Computed values

## Co4NiCu5 in P3m1, trigonal
MACE-MPA-0 (machine-learned potential) results
C44: 48.57 GPa
Poisson's ratio (Hill): 0.326
polycrystalline longitudinal sound velocity: 5.212 km s⁻¹
speed of sound (shear waves, polycrystal): 2.647 km s⁻¹
Debye temperature derived from elastic moduli: 392.1 K

## Nb8Cd in I4/mmm, tetragonal
GFN1-xTB (tight binding) results
C44: 43.33 GPa
Poisson's ratio (Hill): 0.329
polycrystalline longitudinal sound velocity: 3.878 km s⁻¹
speed of sound (shear waves, polycrystal): 1.956 km s⁻¹
Debye temperature derived from elastic moduli: 245.3 K

## NiAg3Al3 in R3m
EAM (force field) results
C44: 29.27 GPa
Poisson's ratio (Hill): 0.356
polycrystalline longitudinal sound velocity: 4.696 km s⁻¹
speed of sound (shear waves, polycrystal): 2.222 km s⁻¹
Debye temperature derived from elastic moduli: 295.0 K

## Mo6CoMn2Ni3 in P4mm, tetragonal
PET-OMat-S (machine-learned potential) results
C44: 90.69 GPa
Poisson's ratio (Hill): 0.374
polycrystalline longitudinal sound velocity: 5.439 km s⁻¹
speed of sound (shear waves, polycrystal): 2.438 km s⁻¹
Debye temperature derived from elastic moduli: 345.2 K

## CaAg in Pm-3m, cubic
PBEsol results
C44: 23.59 GPa
Poisson's ratio (Hill): 0.303
polycrystalline longitudinal sound velocity: 3.660 km s⁻¹
speed of sound (shear waves, polycrystal): 1.946 km s⁻¹
Debye temperature derived from elastic moduli: 223.8 K

## Pb2HgSTe2 in I4/mmm, tetragonal
SevenNet-0 (machine-learned potential) results
C44: 2.59 GPa
Poisson's ratio (Hill): 0.293

## MnAu5Ag2 in I4/mmm, tetragonal
SevenNet-0 (machine-learned potential) results
C44: 4.09 GPa
Poisson's ratio (Hill): 0.476
polycrystalline longitudinal sound velocity: 2.776 km s⁻¹
speed of sound (shear waves, polycrystal): 0.590 km s⁻¹
Debye temperature derived from elastic moduli: 77.34 K

## LiBrF6 in R-3m
PBEsol results
C44: 3.30 GPa

## Cd4MnSe4Te in I-4, tetragonal
PET-OMat-S (machine-learned potential) results
C44: 20.03 GPa
Poisson's ratio (Hill): 0.352
polycrystalline longitudinal sound velocity: 3.414 km s⁻¹
speed of sound (shear waves, polycrystal): 1.629 km s⁻¹
Debye temperature derived from elastic moduli: 175.4 K

## ordered Sn0.4375Ge0.4375Si0.125 in P3m1, trigonal
SevenNet-l3i5 (machine-learned potential) results
C44: 16.28 GPa
Poisson's ratio (Hill): 0.343
Vickers hardness predicted by an empirical model: 2.770 GPa
polycrystalline longitudinal sound velocity: 3.870 km s⁻¹
speed of sound (shear waves, polycrystal): 1.894 km s⁻¹
Debye temperature derived from elastic moduli: 207.8 K

## Ni7Ga in I4/mmm, tetragonal, constrained to the Fe7Ga lattice
PBEsol results
C44: 131.1 GPa
max. atomic spin moment ms: 0.537 μ_B

## Pt in Fm-3m
PBEsol results
C44: 78.45 GPa
Poisson's ratio (Hill): 0.393
polycrystalline longitudinal sound velocity: 4.156 km s⁻¹
speed of sound (shear waves, polycrystal): 1.742 km s⁻¹
Debye temperature derived from elastic moduli: 237.6 K
expt.: C44 = 73.4 GPa (single crystal, 300 K, inelastic X-ray scattering), Poisson's ratio = 0.39 (298 K), longitudinal speed of sound = 3.96 km/s (298 K), transverse speed of sound = 1730 m/s (293 K), Debye temperature = 240 K (compiled low-temperature limit)

## Ru in Fm-3m, cubic
AM05 results
C44: 283.1 GPa
Poisson's ratio (Hill): 0.246
polycrystalline longitudinal sound velocity: 7.069 km s⁻¹
speed of sound (shear waves, polycrystal): 4.105 km s⁻¹
Debye temperature derived from elastic moduli: 572.5 K
expt.: Ru (P63/mmc): Debye temperature = 600 K (0 K); Ru (hcp, P63/mmc): Poisson's ratio = 0.251, longitudinal speed of sound = 6530 m/s (293 K), transverse speed of sound = 3740 m/s

## In3Se3S in R-3m, rhombohedral
SevenNet-0 (machine-learned potential) results
C44: 6.87 GPa
Poisson's ratio (Hill): 0.415
polycrystalline longitudinal sound velocity: 3.394 km s⁻¹
speed of sound (shear waves, polycrystal): 1.291 km s⁻¹
Debye temperature derived from elastic moduli: 144.0 K

## InSnSb in P63mc, hexagonal
MACE-MPA-0 (machine-learned potential) results
C44: 20.77 GPa
Poisson's ratio (Hill): 0.287
polycrystalline longitudinal sound velocity: 2.637 km s⁻¹
speed of sound (shear waves, polycrystal): 1.442 km s⁻¹
Debye temperature derived from elastic moduli: 152.6 K

## Ag3Ga in Pm-3m
optPBE-vdW results
C44: 30.19 GPa
Poisson's ratio (Hill): 0.394
polycrystalline longitudinal sound velocity: 3.326 km s⁻¹
speed of sound (shear waves, polycrystal): 1.392 km s⁻¹
Debye temperature derived from elastic moduli: 179.4 K

## MoCo3Si4 in R3, rhombohedral
MACE-MPA-0 (machine-learned potential) results
C44: 109.7 GPa
Poisson's ratio (Hill): 0.283
polycrystalline longitudinal sound velocity: 7.115 km s⁻¹
speed of sound (shear waves, polycrystal): 3.915 km s⁻¹
Debye temperature derived from elastic moduli: 570.5 K

## HfIr3 in Pm-3m, cubic, under 2 GPa
LDA results
C44: 241.7 GPa
Poisson's ratio (Hill): 0.271
polycrystalline longitudinal sound velocity: 5.190 km s⁻¹
speed of sound (shear waves, polycrystal): 2.909 km s⁻¹
Debye temperature derived from elastic moduli: 393.2 K

## Ba3Nb2ZrO9 in P-3m1, trigonal
SevenNet-0 (machine-learned potential) results
C44: 82.02 GPa
Poisson's ratio (Hill): 0.295
polycrystalline longitudinal sound velocity: 6.324 km s⁻¹
speed of sound (shear waves, polycrystal): 3.408 km s⁻¹
Debye temperature derived from elastic moduli: 462.7 K

## PtNi2Si6 in I4/mmm
MACE-MPA-0 (machine-learned potential) results
C44: 27.64 GPa
Poisson's ratio (Hill): 0.401
polycrystalline longitudinal sound velocity: 5.576 km s⁻¹
speed of sound (shear waves, polycrystal): 2.270 km s⁻¹
Debye temperature derived from elastic moduli: 314.1 K

## Zr6SiSb2 in P-62m, hexagonal
PET-OMAD-S (machine-learned potential) results
C44: 66.15 GPa
Poisson's ratio (Hill): 0.298
polycrystalline longitudinal sound velocity: 4.949 km s⁻¹
speed of sound (shear waves, polycrystal): 2.654 km s⁻¹
Debye temperature derived from elastic moduli: 319.5 K

## FeCoIn in P3m1, trigonal
PET-OMat-S (machine-learned potential) results
C44: 41.17 GPa
Poisson's ratio (Hill): 0.343
polycrystalline longitudinal sound velocity: 4.471 km s⁻¹
speed of sound (shear waves, polycrystal): 2.187 km s⁻¹
Debye temperature derived from elastic moduli: 302.5 K

## CrFePt6 in P4/mmm
PET-OMat-S (machine-learned potential) results
C44: 109.3 GPa
Poisson's ratio (Hill): 0.297
polycrystalline longitudinal sound velocity: 4.005 km s⁻¹
speed of sound (shear waves, polycrystal): 2.153 km s⁻¹
Debye temperature derived from elastic moduli: 290.9 K

## MgIn2SiO6 in R-3, rhombohedral
MACE-MPA-0 (machine-learned potential) results
C44: 74.60 GPa
Poisson's ratio (Hill): 0.257
polycrystalline longitudinal sound velocity: 6.708 km s⁻¹
speed of sound (shear waves, polycrystal): 3.837 km s⁻¹
Debye temperature derived from elastic moduli: 577.8 K